[PBE] TiNbRu4Al2(10-10) [R-3m], slab thickness = 3.8 Å: WF = 4.2 eV
[PBE+D3(BJ)] ZrSnS2Se2 [Cm], 2D sheet, 1 ML: WF = 6.0 eV
[RPBE] FeSi-type RuSi [P213], (001) surface, 9.5 Å film: WF = 4.6 eV
[revPBE] Fe2CoPd(1 1 0) [P4/mmm], slab thickness = 5.7 Å: WF = 4.4 eV
[PBE] TaCu(11-20) [R-3m], slab thickness = 8.4 Å: WF = 3.7 eV
[LDA] B2 nickel monoaluminide(1 1 0) [Pm-3m], slab thickness = 8.2 Å: WF = 4.8 eV [measured: work function = 4.81 eV (CsCl structure (B2), (110) face, photoemission low-energy cutoff)]
[WC] Ti3CoPd2Ge3(0 1 0) [Amm2], slab thickness = 17.2 Å: WF = 3.7 eV
[PBEsol] ThSi2-type barium digermanide(1 1 0), slab thickness = 8.4 Å: WF = 3.2 eV
[PBE] Cu, (111) film, about 10 Å thick, with In for the outermost Cu: WF = 3.1 eV
[PBE] TiNbN2(11-20) [P-6m2], slab thickness = 4.4 Å: WF = 3.4 eV
[r²SCAN] CoWP(0 1 0) [Pnma], slab thickness = 3.8 Å: WF = 4.6 eV
[PBE] MoPt2-type VPt2(0 0 1) [Immm], slab thickness = 8.4 Å: WF = 5.2 eV
[PBE] Nb2CTe(1 0 0) [Imm2], slab thickness = 9.6 Å: WF = 4.3 eV
[PBE] carbon (C) [R-3m], 2D sheet, 3L: WF = 4.5 eV [measured: C (monolayer graphene, P63/mmc): work function = 4.62 eV (monolayer, photoemission low kinetic energy cutoff)]
[HSEsol] cadmium selenide (CdSe), thin (110)-oriented layer, ≈8 Å thick, Se → Te substitution at the outermost Se sites (remark: doubtful: this k-mesh is coarse for a metal): WF = 4.9 eV
[WC] GST124 (GeSb2Te4) [R-3m], (10-11) surface plane, slab thickness = 3.7 Å: WF = 4.9 eV
[LDA] monoclinic CoGe [C2/m], (110) surface, 10.6 Å film: WF = 4.9 eV
[PBE+D3(BJ)] ScNbPTe2 [R3m], 2D sheet, 1 ML (remark: doubtful): WF = 4.5 eV
[PBE] chromium monoboride (CrB), thin (001)-oriented layer, approximately 7 Å thick (remark: doubtful): WF = 4.6 eV
[PBEsol] Co2Pd(1 1 0) [I4/mmm], slab thickness = 7.4 Å: WF = 4.9 eV
[optB88-vdW] MoSiC2(11-20) [P6_3mc], slab thickness = 4.7 Å: WF = 4.8 eV
[PBE] NiAgCu2Al2(1 1 0) [P4mm], slab thickness = 6.4 Å: WF = 4.6 eV
[PBE] Si3CGe2(11-20) [P3m1], slab thickness = 5.5 Å: WF = 4.8 eV
[r²SCAN] epsilon-Hf3N2(11-20), slab thickness = 11.2 Å: WF = 3.1 eV
[PBE] Ti2GeSi3(1 0 0) [C2], slab thickness = 4.2 Å: WF = 4.2 eV
[PBEsol] BaNiS2 [P4/nmm], (100) surface, 4.3 Å film: WF = 4.0 eV
[HSEsol] Ti2WSe3Te3, sheet (remark: doubtful: this k-mesh is coarse for a metal): WF = 5.0 eV
[LDA] WCrN2(1 1 0) [I4mm], slab thickness = 3.9 Å (remark: doubtful): WF = 3.9 eV
[rev-vdW-DF2] MoCrC2 [P-3m1], (10-10) surface, 7.3 Å film (remark: doubtful): WF = 4.9 eV
[r²SCAN] Ag3Cd(0001) [P6_3/mmc], slab thickness = 9.6 Å: WF = 4.6 eV
[PBEsol] MoRu3 [P63/mmc], (0001) surface, 12.9 Å film: WF = 4.8 eV
[r²SCAN] Th2SiGe(0 1 0) [Pmc2_1], slab thickness = 17.6 Å: WF = 3.3 eV